DFT results

SrSn2Sb2 in R-3m by HSE06 with spin-orbit coupling → band gap by HSE06 with spin-orbit coupling 0.00 eV, inversion energy by HSE06 (negative if inverted) -0.04 eV, topological band gap by HSE06 0.00 eV
Sr2Hf7O16 in R-3 by r²SCAN, of the electrons alone, at long wavelengths → birefringence 0.025, refractive index 2.058
Ta4Be2C5 in P-3m1 by r²SCAN → energy of formation -0.56 eV per atom
CsVN2 in C2/c, (100) surface plane by r²SCAN → surface energy 0.30 J/m²
crednerite CuMnO2 by r²SCAN+U → net moment 0.00 μB per atom
NbO2Br in Pnma by r²SCAN+rVV10 with independent particles and HSE06's gap, at 589 nm → birefringence at 589 nm, if that lies below the direct gap 0.077, refractive index at 589 nm, if that lies below the direct gap 2.43
NiPS in Pbcn by HSE06+D3 → net moment 0.00 μB per atom
CaNiCuP2 in I-4m2, (112) surface, no spin by r²SCAN → work function 3.93 eV
ScZr3N4 in Pm-3m by phonons alone in r²SCAN, at 300 K → mean free path of electrons at 300 K in r2SCAN, with any correction for spin-orbit coupling 6.7 nm, phonon-limited resistivity at 300 K 12.72 μΩ cm
BaCdTe2 in I-42d by r²SCAN → net moment 0.00 μB per atom
Mg6Zn3Ga in P63mc, pH: 7 by a Pourbaix diagram (r²SCAN, with tabulated energies of ions and oxides) → driving force to decompose in water at pH 7 and 1.23 V 5.50 eV per atom, share of its atoms other than O and H that dissolve or leave as gas at pH 7 and 1.23 V 85 %, volume of the solids with oxygen that it turns into at pH 7 and 1.23 V, over its own 0.2
Sc2SiBSe in P63/mmc by r²SCAN → calculated band gap 0.00 eV
Pt2HgCd in I4/mmm by r²SCAN → volume 17.3 Å³ per atom
Ni5Al6O14 in P2/m by r²SCAN → density 4.87 g/cm³, energy above competing phases 31 meV/atom, cohesive energy 5.81 eV/atom
Zn2AuGaTe4 in I-42m by HSE06 → calculated least direct gap 1.24 eV
CuNbO3F in P-1 by r²SCAN+U → volume 12.5 Å³ per atom [lab value: volume 12.44 Å³/atom (diffraction)]
Ni4Ge5Te3 in P-1 by r²SCAN → energy of formation -0.11 eV per atom
Sc4TiB4N3 in P-3m1 by r²SCAN → energy of formation -1.56 eV per atom
ScHf3Os4 in Im-3m, spin-orbit: if heavy by Ziman's formula (on r²SCAN's electron-phonon coupling, with PBEsol's spin-orbit correction) → rise of the phonon-limited resistivity with temperature at 300 K in r2SCAN, with any correction for spin-orbit coupling 0.362 % per K
Na2PbCd3O6 in P3112, temperature: 300 by Boltzmann equation in PET-MAD, on a structure that the potential relaxed and DFT didn't → mean lattice thermal conductivity at 300 K by the Boltzmann equation in a learned potential 2.34 W/(m K), lattice thermal conductivity in its best direction at 300 K by the Boltzmann equation in a learned potential 2.67 W/(m K), lattice thermal conductivity in its worst direction at 300 K by the Boltzmann equation in a learned potential 1.66 W/(m K), ratio of the best direction's lattice thermal conductivity to the worst's at 300 K by the Boltzmann equation in a learned potential 1.61, mean lattice thermal conductivity with one isotope of each element at 300 K by the Boltzmann equation in a learned potential 2.35 W/(m K), mean width of the phonons, as a share of their frequency, at 300 K by the Boltzmann equation in a learned potential 4.07 %
PoTe in P3221 by r²SCAN+rVV10 → shear modulus 17 GPa, Young's modulus 43 GPa
AgBi8Cu7O8Se2S6 in Pmm2 by Meep, on r²SCAN+rVV10 with the gap of HSE06 (remark: a lower bound) → wire-grid extinction ratio at 248 nm 66.1 dB
Ag3Ru4Te8SBr in P21, gap: own, wavelength: 365, period: 100, width: 30, height: 150 by r²SCAN+rVV10, with independent particles → film's refractive index n at 365 nm 3.52, film's extinction coefficient k at 365 nm 2.54
ThIr3B2 in P6/mmm by r²SCAN → shear modulus 137 GPa, Young's modulus 350 GPa